Computed values

ordered YGe0.75Si0.25 (Pmm2) / DFT (r2SCAN) / V/N 22 Å^3/atom
Ti6ZnSb2 (P-62m) / DFT (r2SCAN) / V/N 18 Å^3/atom
Rh3MnTi2 (Cmmm) / DFT (r2SCAN) / V/N 14 Å^3/atom
C3H8CoN2O6 (P212121) / r2SCAN+U+rVV10 / V/N 10 Å^3/atom [experimental value: volume 10.05 Å³/atom (200 K, diffraction)]
Pt5Pd2Ni5 (C2/m) / DFT (r2SCAN) / V/N 14 Å^3/atom
ZnMnF4 (Cc) / r2SCAN+U / V/N 12 Å^3/atom
Ni2W (Immm) / DFT (r2SCAN) / V/N 12 Å^3/atom
YRhBi (P-62m) / DFT (r2SCAN) / V/N 22 Å^3/atom
FeYSi2 (P21/m) / DFT (r2SCAN) / V/N 16 Å^3/atom
NiInZrTe3 (P21/m) / r2SCAN+rVV10 / V/N 27 Å^3/atom
Y2IrSi2 (P4/mbm) / DFT (r2SCAN) / V/N 19 Å^3/atom
OsHgBaO6 (C2) / DFT (r2SCAN) / V/N 17 Å^3/atom
CaMgVF6 (P-31c) / r2SCAN+U / V/N 13 Å^3/atom
CuV6O15 (P1) / r2SCAN+U / V/N 12 Å^3/atom
LiTl2HgCl5 (Cmc21) / r2SCAN+rVV10 / V/N 26 Å^3/atom
Ga2Sc4O (I4/mmm) / DFT (r2SCAN) / V/N 18 Å^3/atom